First-principles data

Compound & Symmetry & System & Theory & Remark & Result & experiment \\
\hline
CdGePAs & Cc & - & LDA & doubtful: the gap is so narrow that the bands may be crossed or inverted & computed band gap 0.1 eV & - \\
scheelite-type calcium molybdate & - & (001) surface, 11.3 Å film & HSE06@PBE & - & computed smallest direct gap 5.193 eV & bulk CaMoO4 (tetragonal scheelite, I41/a): band gap = 4.5 eV (single crystal, optical absorption) \\
GaInSb2 & Pm, no. 6 & Si incorporated on the Sb sublattice (Si_{Sb}) (site 5 of 6), 1 in 12 & HSE06 & doubtful: it includes the strain energy of another functional's geometry & substitution energy 1.2 eV & - \\
Fe4ZrSi2 & P42/mnm, no. 136 & (001) surface, 5.5 Å film & PBEsol & - & magnetic moment 1.1 μB/atom & - \\
In6N5As & P31m, no. 157 & neutral As self-interstitial (As_{i}), 36-atom cell, from the pure elements & LDA & doubtful: it includes the strain energy of another functional's geometry & formation energy 2.9 eV & - \\
Cu5Au2Pd4 & C2/m, no. 12 & (001) surface, 11.6 Å film & LDA & - & work function 4.8 eV & - \\
SrPtSb & P-6m2 & (11-20) surface, 9.0 Å film & rev-vdW-DF2 & - & work function 3.9 eV & - \\
Pt3IrSr4Si4 & I-42m, no. 121 & - & optPBE-vdW & doubtful: it includes the strain energy of another functional's geometry & energy of mixing from SrIrSi and SrPtSi in the P4/nmm structure 0.843 meV/atom & - \\
TaZr4Hf3N8 & R-3m, no. 166 & Na incorporated on the Zr sublattice (Na_{Zr}) (site 1 of 2), 1 in 8 & r2SCAN+rVV10 & - & substitution energy 1.2 eV & - \\
PuRu & Pm-3m & (110) surface, 11.7 Å film & PBEsol+SOC & doubtful & density of states within about 0.2 eV of the Fermi level 2.622 states/eV per atom; largest spin moment on one atom 4.647 μB; largest orbital moment on one atom, in size 2.233 μB & - \\
Cu2ZrCa & P4/mmm, no. 123 & neutral Ca on the Zr site (Ca_{Zr}), 32-atom cell, from the pure elements & r2SCAN+SOC & doubtful: it includes the strain energy of another functional's geometry & formation energy 0.3 eV & - \\
GaFeHf4 & P4/mcc, no. 124 & (101) surface, 8.3 Å film & PBEsol & - & work function 3.9 eV & - \\
chalcopyrite-type CuPN2 & - & - & optB88-vdW & - & computed widest gap near the Fermi level 1.969 eV; computed gap between filled and empty levels 1.969 eV & - \\
CsPSSe2 & Immm, no. 71 & (110) surface, 17.0 Å film & HSE06 & - & computed band gap 2.5 eV & - \\
CuRu4Ni3 & P2/m & - & HSE06 & - & computed band gap 0.0 eV & - \\
Ag3PdLa4 & P4/mmm, no. 123 & - & AM05 & doubtful: it includes the strain energy of another functional's geometry & formation energy -0.3 eV/atom & - \\
ScYAs & P4/nmm, no. 129 & (101) surface, 10.8 Å film & WC & - & density of states within about 0.2 eV of the Fermi level 1.253 states/eV per atom & - \\
InAgScY & F-43m, no. 216 & neutral Ag on the In site (Ag_{In}), 32-atom cell, from the pure elements & HSE06 & doubtful: it includes the strain energy of another functional's geometry & formation energy 0.7 eV & - \\
MoWTa2 & F-43m, no. 216 & neutral Mo vacancy (V_{Mo}), 32-atom cell & r2SCAN & - & mean outward shift of the defect site's first shell of neighbours -0.053 Å; largest shift of a host atom 0.105 Å & - \\
Ni3Pt4Fe2 & C2/m, no. 12 & - & PBEsol & - & magnetic moment 1.0 μB/atom & - \\
BiCaBS4 & P-1, no. 2 & neutral Ca self-interstitial (Ca_{i}), 28-atom cell, from the pure elements & r2SCAN+D3(BJ) & - & formation energy -1.9 eV & - \\
Sc4CNO2 & I4/mmm, no. 139 & (100) surface, 11.2 Å film & PBEsol & - & computed band gap 0.0 eV & - \\
Mo2GaC MAX phase & P63/mmc & Mn substituting for Mo, 1 in 16 & r2SCAN & - & density of states within about 0.4 eV of the Fermi level 0.531 states/eV per atom; spin polarisation near the Fermi level -3.65 %; net spin moment of the cell 3.174 μB; largest spin moment on one atom 3.141 μB & - \\
ZnRbP & P63/mmc, no. 194 & (11-20) surface, 4.1 Å film & PBEsol & - & electron affinity 1.7 eV & - \\
D022 Ni3W & - & - & PBEsol & - & lowest optical phonon at the zone centre (negative if imaginary) 184.1 cm⁻¹ & - \\
Zn4STe3 & P3m1, no. 156 & Ga incorporated on the Zn sublattice (Ga_{Zn}) (site 4 of 4), 1 in 16 & HSE06 & - & computed gap between filled and empty levels 0.000 eV & - \\
AuCoRh2La6 & R3, no. 146 & Pd incorporated on the Rh sublattice (Pd_{Rh}) (next to 1 Au and 6 La), 1 in 8 & r2SCAN & - & lattice constant a 7.176 Å; lattice constant c 19.97 Å; mean distance from the doped site to its 7 nearest neighbours 3.009 Å; change in volume per atom 0.153 % & - \\
AgMnSe2 & R3m & (11-20) surface, 3.7 Å film & r2SCAN & not the ground state & surface energy 0.3 J/m2 & - \\
Zn3SSe2 & Cc, no. 9 & (010) surface, 11.8 Å film & HSE06 & - & mean distance to the nearest neighbour 2.354 Å; distance between the film's outermost nuclei 10.28 Å; shortest distance between two atoms 2.272 Å & - \\
ZrWGe & Pnma & - & PBEsol & - & volume 17 Å³/atom & - \\
Hg2Zn5Se2Te5 & P1 & neutral Hg vacancy (next to 1 Se and 3 Te), 28-atom cell, from the pure elements & PBEsol & - & formation energy 1.4 eV & - \\
ZnCu2GeTe4 & I-42m, no. 121 & Zr incorporated on the Zn sublattice (Zr_{Zn}), 1 in 4 & r2SCAN+rVV10 & doubtful & net spin moment of the cell 0.445 μB; largest spin moment on one atom 0.239 μB & - \\